LaYSc2O6 [Cm, no. 8], biaxially strained by -1% in the (001) plane by SevenNet-0 (machine-learned potential) -> cell volume per atom 13.5 Å³ per atom
MgS [F-43m, no. 216] by DFT (PBEsol) -> Poisson's ratio (Voigt–Reuss–Hill average) 0.359, longitudinal wave velocity of the polycrystalline aggregate 6.301 km/s, transverse elastic wave velocity in the polycrystal 2.955 km/s, Debye temperature Θ_D from the average sound velocity 350.5 K
CoMnP [P-62m, no. 189], uniaxially strained by -0.75% along [1-100] by DFT (PBEsol) -> density of states within about 0.2 eV of the Fermi energy 0.615 states/eV per atom, spin polarization near E_F -19.62 %, maximum local spin moment 2.609 μ_B, E(ε) − E(0) 0.596 meV per atom, σ (uniaxial, tension positive) -2.163 GPa
γ-GaSe [R3m, no. 160], biaxially strained by +1.2% in the (0001) plane by DFT-LDA -> lowest ω_opt(Γ) (< 0 if imaginary) 57.30 cm-1
PtPdNi2 [C2/m, no. 12], uniaxially strained by -1% along [100] by BLYP -> density of states within about 0.2 eV of the Fermi energy 1.542 states/eV per atom, ⟨v_F⟩ 2.386 10⁵ m/s, spin polarization near E_F -74.84 %, maximum local spin moment 0.822 μ_B, E(ε) − E(0) 0.811 meV per atom, σ (uniaxial, tension positive) -2.007 GPa
Li3TaO4 [Pmn2_1, no. 31], under uniaxial strain of +1% in the [001] direction, other dimensions fixed by DFT (PBE) (remark: doubtful) -> reciprocal of the direction-averaged inverse hole effective mass 3.323 mₑ
MnWO4 [P2/c], spins alternating (001) planes by r2SCAN meta-GGA (remark: doubtful: it includes the strain energy of another functional's geometry) -> energy referenced to the solution from a ferromagnetic initial guess -2.36 meV per Mn atom
ordered Ge0.75Sn0.25 [P-3m1, no. 164], biaxially strained by -1.6% in the (0001) plane by GFN1-xTB (tight binding) -> E(ε) − E(0) 4.168 meV per atom, average in-plane stress (σ_xx + σ_yy)/2 (tensile > 0) -1.671 GPa
TiPtSiGe [Pmn2_1, no. 31], uniaxially strained by +2% along [100] by SCAN -> cell volume per atom 15.7 Å³ per atom
EuCo2Al9 [P6/mmm, no. 191], P = 15 GPa by PET-OMat-S (machine-learned potential) -> cell volume per atom 15.2 Å³ per atom [measured: EuCo2Al9 (P6/mmm) at ambient pressure: volume 17.40 Å³/atom (293 K, diffraction)]
TiNbN2 [P4/mmm, no. 123], biaxially strained by -2.4% in the (001) plane by DFT (PBE) -> density of states within about 0.2 eV of the Fermi energy 0.434 states/eV per atom, ⟨v_F⟩ 7.945 10⁵ m/s
B2PN [P-4m2, no. 115], biaxially strained by -1.6% in the (001) plane by DFT (PBEsol) -> lowest ω_opt(Γ) (< 0 if imaginary) 402.4 cm-1